Computed values

[rev-vdW-DF2] NaLuS2 (R-3m): volume per atom = 21.4 A^3/atom [experiment: volume = 21.69 Å³/atom (300 K, diffraction)]
[PBEsol] hexagonal Cu2Co3La (No. 191): volume per atom = 14.2 A^3/atom
[LDA] tetragonal HgZnBe2S4 (No. 111), (001)-plane biaxial strain: +1%, cell clamped out of plane: theoretical minimum direct energy gap = 1.804 eV
[r2SCAN+rVV10] monoclinic Sn4Cu2Ni (No. 12), ε = +2% along [001], all other strain components zero: electronic density of states near the Fermi level (within about 0.2 eV) = 0.340 states/eV per atom, strain energy = 3.731 meV atom⁻¹, uniaxial stress (+ tensile, − compressive) = 2.972 GPa
[HSE06] K3ScCl6 (R-3), +2.4% uniaxial strain along [0001], other dimensions held: theoretical minimum direct energy gap = 5.858 eV, strain energy = 1.272 meV atom⁻¹, uniaxial stress (+ tensile, − compressive) = 0.540 GPa
[PET-OMat-S (machine-learned potential)] TaNiAs (P63/mmc): bulk modulus B0 = 185 GPa
[HSE06] tetragonal AgPN2 (No. 122), pressurized to 12 GPa: theoretical minimum direct energy gap = 4.464 eV
[EAM (force field)] orthorhombic Ni4PdCo (No. 65), (001) plane strained biaxially by +1.5%: lowest optical phonon frequency at Γ (imaginary shown as negative) = 132.8 cm⁻¹
[PET-MAD-S 1.6 (machine-learned potential)] orthorhombic InSi (No. 63): volume per atom = 22.1 A^3/atom
[r2SCAN+D3(BJ)] orthorhombic W2MoN6 (No. 21) (remark: without LO-TO splitting): highest phonon wavenumber at q = 0 (without LO–TO splitting) = 1198 cm⁻¹
[PBEsol] tetragonal Al2AgZr (No. 123), in the ZrCuAl2 lattice: basal-plane resistivity due to electron-phonon scattering at 300 K = 12.55 uOhm cm, c-axis resistivity due to electron-phonon scattering at 300 K = 9.200 uOhm cm, total EPC strength λ = 0.225, mean free path of electrons at 300 K = 13.66 nm
[rev-vdW-DF2] cubic CuPt7 (No. 225) (remark: without LO-TO splitting): highest phonon wavenumber at q = 0 (without LO–TO splitting) = 208 cm⁻¹
[mBEEF] CdBe3SeTe3 (Amm2): hole eff. mass (directional harmonic avg.) = 0.332 mₑ
[PBEsol+SOC] tetragonal AgPt2Sc (No. 123): heat of formation = -0.69 eV atom⁻¹
[r²SCAN] hexagonal InNiBa (No. 194): electronic density of states near the Fermi level (within about 0.2 eV) = 0.851 states/eV per atom, directionally averaged bare plasma frequency = 4.083 eV, Drude ħω_p (ab-plane component) = 4.491 eV, intraband plasma energy for polarisation parallel to the c axis = 3.111 eV, bulk resistivity × MFP, directional mean = 16.00 10⁻¹⁶ Ω m², ρ0λ within the basal plane = 14.35 10⁻¹⁶ Ω m²
[HSE06] tetragonal TiLaSi (No. 129): theoretical E_gap = 0.00 eV
[LDA] rhombohedral AlGa7Sb8 (No. 160) (remark: doubtful: it includes the strain energy of another functional's geometry): heat of formation = -0.13 eV atom⁻¹
[HISS] tetragonal HgCuAuSiS4 (No. 82): theoretical E_gap = 1.75 eV
[PET-MAD-S 1.6 (machine-learned potential)] trigonal Al3Cu2Ir (No. 164): lowest optical phonon frequency at Γ (imaginary shown as negative) = 97.22 cm⁻¹
[r²SCAN] orthorhombic Be4Te3Se (No. 38), (010)-plane biaxial strain: +3%, cell clamped out of plane (remark: without LO-TO splitting): highest phonon wavenumber at q = 0 (without LO–TO splitting) = 488 cm⁻¹
[PBEsol] orthorhombic SnRh5 (No. 65): heat of formation = -0.16 eV atom⁻¹
[r2SCAN+rVV10+SOC] Cd3HgS2Se2 (R3m) (remark: doubtful: it includes the strain energy of another functional's geometry): heat of formation = -0.63 eV atom⁻¹
[PET-OMat-S (machine-learned potential)] trigonal Zn3HgSeTe3 (No. 156): G_Hill = 17.90 GPa, E_VRH = 46.89 GPa, elastic stiffness c11 = 63.22 GPa, elastic stiffness c12 = 30.35 GPa, elastic stiffness c13 = 25.51 GPa, elastic stiffness c33 = 81.77 GPa
[PBEsol+SOC] rhombohedral caesium hexafluoroosmate(V) (No. 148), [1-100] axis strained uniaxially by -3%: net magnetization = 0.35 Bohr magnetons per atom
[r²SCAN] trigonal AlBNP (No. 156): unit-cell parameter a = 3.157 Å, c = 5.305 Å, ρ = 3.001 g/cc, avg. NN distance rNN = 1.772 Å, minimum first-shell coordination distance d_min of N = 1.607 Å, longest N–neighbour distance in the first coordination sphere = 1.607 Å
[HSE06] monoclinic Al5Ni (No. 12): theoretical E_gap = 0.00 eV
[r²SCAN] orthorhombic SrB2Se4 (No. 66): heat of formation = -0.82 eV atom⁻¹
[LDA] orthorhombic InAgZr2 (No. 65), in the Zr2ZnIn lattice: electronic density of states near the Fermi level (within about 0.2 eV) = 0.928 states/eV per atom, average vF = 4.104 10⁵ m/s
[PET-OMAD-S (machine-learned potential)] orthorhombic Al2InNAs2 (No. 71): bulk modulus B0 = 99 GPa
[r²SCAN] vanadium(IV) oxide(R), pressurized to 10 GPa: relative volume variation = -3.632 %
[TASK] In4GaAsBi4 (Imm2), on the lattice of In4GaAsSb4: theoretical E_gap = 0.00 eV
[vdW-DF-cx] monoclinic SrN3Br (No. 11), in the SrN3Cl lattice: theoretical minimum direct energy gap = 3.498 eV